* WMo₃O₁₂ in No. 6, +4.5% biaxial strain in the (001) plane: PBE hole conductivity effective mass (directional harmonic mean) 2.431 m_0
* TiSiO₄ in No. 3, +3% biaxial strain in the (010) plane: LDA (remark: doubtful) hole conductivity effective mass (directional harmonic mean) 2.054 m_0
* Y₄InN₅ in No. 166: PBEsol hole conductivity effective mass (directional harmonic mean) 0.444 m_0
* HfGe₂TiO₈ in No. 12, -1% biaxial strain in the (010) plane: PBEsol hole conductivity effective mass (directional harmonic mean) 1.669 m_0, energy relative to the unstrained structure 2.834 meV atom⁻¹, average in-plane stress (σ_xx + σ_yy)/2 (tensile > 0) -4.055 GPa
* ZrSiC2 in P3m1: PBE (remark: doubtful: the gap is so narrow that the bands may be inverted) hole conductivity effective mass (directional harmonic mean) 0.242 m_0
* CdZnSSe in Pmm2: PBEsol hole conductivity effective mass (directional harmonic mean) 0.235 m_0
* Al₂S₃ in No. 167: PBEsol hole conductivity effective mass (directional harmonic mean) 0.656 m_0
* ZnMgFeH₆ in No. 216: PBE (remark: doubtful) hole conductivity effective mass (directional harmonic mean) 7.430 m_0
* alpha-Si3N4 in P31c, +2.4% uniaxial strain along [11-20], other dimensions held: GFN1-xTB (tight binding) (remark: doubtful) hole conductivity effective mass (directional harmonic mean) 2.361 m_0
* Sr2SnZrO6 in Amm2: vdW-DF-C09 hole conductivity effective mass (directional harmonic mean) 1.348 m_0
* GeC3O8 in C2: optB88-vdW hole conductivity effective mass (directional harmonic mean) 2.012 m_0
* CaB₂PtO₆ in No. 148, +0.5% biaxial strain in the (10-10) plane: PBE (remark: doubtful) hole conductivity effective mass (directional harmonic mean) 2.337 m_0
* CdB₂ZrO₆ in No. 148, -1% biaxial strain in the (0001) plane: PBEsol hole conductivity effective mass (directional harmonic mean) 1.148 m_0, energy relative to the unstrained structure 1.815 meV atom⁻¹, average in-plane stress (σ_xx + σ_yy)/2 (tensile > 0) -2.600 GPa
* gamma-SnF₂ in No. 92, +1.5% uniaxial strain along [001]: PBEsol hole conductivity effective mass (directional harmonic mean) 1.721 m_0, energy relative to the unstrained structure 0.127 meV atom⁻¹, stress along the uniaxial loading direction (positive for tension) 0.468 GPa
* Mo₃WS₈ in No. 44, -0.75% uniaxial strain along [001]: PBE hole conductivity effective mass (directional harmonic mean) 0.686 m_0
* Rb₂PbGeO₄ in No. 5, on the lattice of Cs2PbGeO4: LDA (remark: doubtful) hole conductivity effective mass (directional harmonic mean) 5.046 m_0
* W₃MoSe₈ in No. 25, -1.5% biaxial strain in the (010) plane: optB88-vdW hole conductivity effective mass (directional harmonic mean) 1.014 m_0
* GeSiP₂ in No. 156: optB88-vdW (remark: doubtful) hole conductivity effective mass (directional harmonic mean) 0.447 m_0
* LaBiAl₂O₆ in No. 121, -0.5% uniaxial strain along [001]: PBEsol hole conductivity effective mass (directional harmonic mean) 1.244 m_0, energy relative to the unstrained structure 0.245 meV atom⁻¹, stress along the uniaxial loading direction (positive for tension) -1.264 GPa
* Mo3S5Te, sheet, +1% biaxial strain in its plane: PBE hole conductivity effective mass (directional harmonic mean) 3.196 m_0, energy relative to the unstrained structure 2.399 meV atom⁻¹, mean in-plane stress (σ_xx + σ_yy)/2 (negative in compression) 1.424 N/m
* GeSi₃ in No. 156, +1.2% biaxial strain in the (0001) plane: PBE hole conductivity effective mass (directional harmonic mean) 0.183 m_0, energy relative to the unstrained structure 3.848 meV atom⁻¹, average in-plane stress (σ_xx + σ_yy)/2 (tensile > 0) 2.369 GPa
* BN in No. 42: LDA hole conductivity effective mass (directional harmonic mean) 0.894 m_0
* CsPbBr₃ in No. 221, on the lattice of CsPbI3: PBEsol hole conductivity effective mass (directional harmonic mean) 0.239 m_0; vs observed: unstrained CsPbBr3 (Pnma): hole mass = 0.26 m_e (angle-resolved photoelectron spectroscopy)
* rock-salt RbCl: LDA hole conductivity effective mass (directional harmonic mean) 1.380 m_0